Simulation summary

hexagonal W2TaReS8 (P-6m2), +2% uniaxial strain parallel to [11-20] by r²SCAN+D3(BJ) => mean atomic volume 18.5 Å³/atom
Heusler Ru2FeSn, (001) in-plane biaxial strain of +1.2% by SevenNet-l3i5 (machine-learned potential) => mean atomic volume 14.8 Å³/atom [measured: unstrained Ru2FeSn (Fm-3m): volume = 14.91 Å³/atom (diffraction)]
tetragonal CrNbSe2O10 (P4) by PBEsol => mean atomic volume 12.1 Å³/atom
Rb2CdSnIBr5 (Pmmm) by revPBE+D3(BJ) => mean atomic volume 37.7 Å³/atom
Sr2TiSnO6 (P4/mmm) by PBEsol => mean atomic volume 12.6 Å³/atom
trigonal Si2GeSn (P3m1), P = 1 GPa by MACE-MPA-0 (machine-learned potential) => mean atomic volume 24.4 Å³/atom
Bh CoPt (P-6m2), P = 4 GPa by MEAM (force field) => mean atomic volume 13.4 Å³/atom [measured: CoPt (P4/mmm) at ambient pressure: volume = 13.34 Å³/atom (diffraction)]
rhombohedral CrTiSiN (R3m), (0001) in-plane biaxial strain of +1% by PBEsol => mean atomic volume 11.5 Å³/atom
tetragonal Ti2MnFe (P4/mmm) by PBE => mean atomic volume 13.1 Å³/atom
orthorhombic SnZrTi2O8 (Pmm2), P = 3 GPa by rigid-ion Morse (force field) => mean atomic volume 11.4 Å³/atom
orthorhombic Fe4Ni (Fmmm), (001) in-plane biaxial strain of -1% by PBEsol => mean atomic volume 10.7 Å³/atom
3R-molybdenum diselenide, (0001) in-plane biaxial strain of -0.5% by LDA => mean atomic volume 19.5 Å³/atom
tetragonal Ba6ZrSnO2 (P4/mmm), +3% uniaxial strain parallel to [001] by PET-MAD-S 1.6 (machine-learned potential) => mean atomic volume 33.7 Å³/atom
LiNi2S4 (Fd-3m) by LDA => mean atomic volume 15.1 Å³/atom
trigonal CdPbTe2 (P3m1) by PBE => mean atomic volume 41.6 Å³/atom
trigonal CaMg2Bi2 (P-3m1) by WC => mean atomic volume 29.9 Å³/atom [measured: volume = 29.76 Å³/atom (diffraction)]
trigonal PtSeS (P-3m1) by vdW-DF-C09 => mean atomic volume 18.9 Å³/atom
Ru3Co (Pmm2) by r²SCAN => mean atomic volume 12.9 Å³/atom
trigonal InAlN2 (P3m1) by PBE => mean atomic volume 13.2 Å³/atom
rhombohedral PbHgTe2 (R-3m), P = 2 GPa by PET-OMAD-S (machine-learned potential) => mean atomic volume 28.8 Å³/atom
rhombohedral GeSi9 (R3m), (0001) in-plane biaxial strain of -2.25% by PET-OMAD-S (machine-learned potential) => mean atomic volume 19.6 Å³/atom
diamond cubic Si (Fd-3m) by PBEsol => mean atomic volume 20.0 Å³/atom [measured: volume = 20.02 Å³/atom (diffraction)]
NaFe5O8 (R-3m) by PBE+U => mean atomic volume 11.1 Å³/atom
hexagonal Co6TaGeSi (P-6), ferromagnetic by PBEsol => mean atomic volume 11.4 Å³/atom